Within DFT (LDA), trigonal Al$_8$Se$_7$S (P3m1) is found to have a volume of 23.6 Å³/atom.

tetragonal Cu$_2$InGaSe$_4$ (I-4) (under biaxial strain of +1.5% in the (100) plane) was studied in DFT-PBEsol, where its volume equals 23.1 Å³/atom.

Within PET-OMat-S (machine-learned potential), trigonal HfZrMo$_4$N$_6$ (P3m1) (under biaxial strain of +0.8% in the (0001) plane) is found to have a volume of 10.8 Å³/atom.

monoclinic Mg$_2$GeSiO$_6$ (Cc) was studied in DFT-PBEsol, where its volume equals 10.5 Å³/atom.

B1 hafnium monocarbide was studied in AM05, where its volume equals 12.2 Å³/atom.

Within DFT-PBE, L12 Pt3In (Pm-3m) is found to have a volume of 16.6 Å³/atom. Measurements on it find a volume of 15.86 Å³/atom (diffraction).

monoclinic Sn$_2$Si$_2$CGe$_3$ (Pm) was studied in SevenNet-0 (machine-learned potential), where its volume equals 22.0 Å³/atom.

Within DFT (LDA), hexagonal Zn$_2$STe (P6$_3$mc) (P3m1 atomic arrangement with 50% mixed pairs) is found to have a volume of 22.9 Å³/atom.

Within GFN1-xTB (tight binding), wurtzite SiGe (P63mc) is found to have a volume of 23.2 Å³/atom.

monoclinic KFeSe$_2$ (C2/c) (under biaxial strain of -1.5% in the (001) plane) was studied in PET-OMat-S (machine-learned potential) (remark: not the ground state), where its volume equals 27.3 Å³/atom.

Within SevenNet-l3i5 (machine-learned potential), HfZrRe2Si2 (P-62m) is found to have a volume of 16.1 Å³/atom.

zinc-blende AlAs (F-43m) (+0.75% biaxial strain in the (001) plane) was studied in GFN1-xTB (tight binding), where its volume equals 21.8 Å³/atom. When unstrained AlAs (F-43m) is measured, the volume is 22.67 Å³/atom (diffraction).